Q: What does GGA-PBEsol give for WMo5N3 in P3m1?
A: The volume is 11.8 Å³ per atom.

Q: What does MS-PBEl give for Ca2TlIO6 in R3?
A: The volume is 16.2 Å³ per atom.

Q: What does MACE-MPA-0 (machine-learned potential) give for Ba2YPdO6 in No. 225?
A: The volume is 15.2 Å³ per atom.

Task: estimate the GGA-PBEsol result for AgIn2NiBiSb in No. 5.
Answer: volume 21.3 Å³ per atom

Task: estimate the GGA-PBEsol result for PbSn4SeTe4 in I4mm (+2% biaxial strain in the (100) plane).
Answer: volume 31.5 Å³ per atom

Task: estimate the r²SCAN result for In3Al4P7 in No. 160 (+2.4% uniaxial strain along [1-100]).
Answer: volume 22.9 Å³ per atom

Q: What does r²SCAN give for Fe4AlGe3 in No. 229?
A: The volume is 11.4 Å³ per atom.

Q: What does r²SCAN give for NaGaSe2S in Cm?
A: The volume is 23.7 Å³ per atom.

Q: What does r²SCAN give for Ag3Sb in No. 59 (+0.75% biaxial strain in the (010) plane)?
A: The volume is 19.6 Å³ per atom.
In the lab, unstrained Ag3Sb (Pmmn) shows a volume of 19.03 Å³/atom (diffraction).

Q: What does OFR2 give for MoRuHg in I4mm?
A: The volume is 16.5 Å³ per atom.

Q: What does HSE give for Sn5GeSi3C3 in No. 8 (-1% biaxial strain in the (010) plane)?
A: The volume is 20.0 Å³ per atom.

Q: What does r²SCAN give for Na2LaBiTe3S in No. 6?
A: The volume is 31.9 Å³ per atom.

Task: estimate the mBEEF result for Hf3NbPd2 in No. 99.
Answer: volume 18.4 Å³ per atom

Task: estimate the HSE result for K3NaO2 in No. 115.
Answer: volume 20.2 Å³ per atom

Q: What does HSEsol give for Sc3ZnC in No. 221?
A: The volume is 17.8 Å³ per atom.

Q: What does r²SCAN give for MgHg2O3 in No. 25?
A: The volume is 15.3 Å³ per atom.

Q: What does GGA-PBEsol give for MgZnTe2 in Pmc21?
A: The volume is 30.6 Å³ per atom.

Task: estimate the WC result for Rb2AuF in No. 166.
Answer: volume 29.2 Å³ per atom

Q: What does r²SCAN give for RbMgAuSe2 in No. 13?
A: The volume is 28.6 Å³ per atom.

Task: estimate the r²SCAN+D3(BJ) result for Na2ThBr3Cl3 in P31m.
Answer: volume 30.6 Å³ per atom

Task: estimate the PET-MAD-S 1.6 (machine-learned potential) result for Hf2InN in No. 194 (+2% biaxial strain in the (11-20) plane).
Answer: volume 17.4 Å³ per atom

Task: estimate the MS-B86bl result for ZrCoPtZn in F-43m.
Answer: volume 15.3 Å³ per atom

Q: What does GGA-PBEsol give for Na2CdZn3AlGaS8 in No. 1?
A: The volume is 21.7 Å³ per atom.

Q: What does GGA-PBEsol give for NaS in No. 64?
A: The volume is 21.9 Å³ per atom.
In experiments on NaS (R-3m), the volume is 26.23 Å³/atom (diffraction).

Task: estimate the LAK result for Li2AgAl3Te6 in P31m.
Answer: volume 27.9 Å³ per atom

Q: What does GGA-PBEsol give for Ti2GaGe3 in No. 38 (+0.8% biaxial strain in the (001) plane)?
A: The volume is 15.7 Å³ per atom.

Task: estimate the GGA-PBEsol result for wurtzite BeSe in No. 186 (-1.5% biaxial strain in the (11-20) plane).
Answer: volume 16.5 Å³ per atom

Task: estimate the HSE result for TiMo2TaSi4 in Pmm2 (-3% uniaxial strain along [010]).
Answer: volume 14.6 Å³ per atom

Q: What does r²SCAN+D3(BJ) give for HfVI6 in No. 12 (-0.75% biaxial strain in the (0001) plane)?
A: The volume is 37.3 Å³ per atom.

Q: What does rMS-RPBEl give for Sc2HfN3 in No. 164?
A: The volume is 11.6 Å³ per atom.

Task: estimate the rev-vdW-DF2 result for A15 Nb3Ir.
Answer: volume 17.1 Å³ per atom
As measured, Nb3Ir (Pm-3n) has a volume of 16.89 Å³/atom (diffraction).

Q: What does SevenNet-l3i5 (machine-learned potential) give for Gd2AsO2 in No. 139?
A: The volume is 19.0 Å³ per atom.